formula; symmetry; system; experiment; functional; V/N [Å³/atom]
AcBi₂NiTcO₉; No. 4; -; -; r2SCAN+U; 13.8
Sr3SeCl4; R-3m; -; -; DFT-PBE; 29.8
Li3In3Sn2Si; Cc; -; -; DFT-r2SCAN; 23.5
Cs₃Au₃Bi₂; No. 166; -; -; DFT-PBE; 40.5
Cr₂VO₆; No. 8; -; -; r2SCAN+U; 9.7
indium(III) bromide; No. 12; -; -; DFT-PBE; 37.9
rhombohedral bismuth ferrite; No. 161; -; volume 12.36 Å³/atom (296 K, diffraction); r2SCAN+U+rVV10; 12.3
RbKMnF₆; No. 216; -; -; r2SCAN+U; 16.0
Ag₃O; No. 162; -; volume 15.16 Å³/atom (diffraction); DFT-PBE; 15.8
L12 TiZn₃; -; NM calculation; TiZn3 (Pm-3m): volume 15.20 Å³/atom (diffraction); DFT-r2SCAN; 14.6
Fe₃Co₂Si₃; No. 193; -; -; DFT-PBE; 11.2
SrHgCd; No. 187; -; -; DFT-r2SCAN; 29.0
Fe₂Mo₄O₁₅; No. 174; -; -; r2SCAN+U; 22.3
Mn3GeO5; P-31m; -; -; r2SCAN+U; 14.5
Ca₇Ru₃; No. 186; -; -; DFT-PBEsol; 25.7
SrHf₂O₄F₂; No. 60; -; -; r2SCAN+rVV10; 13.8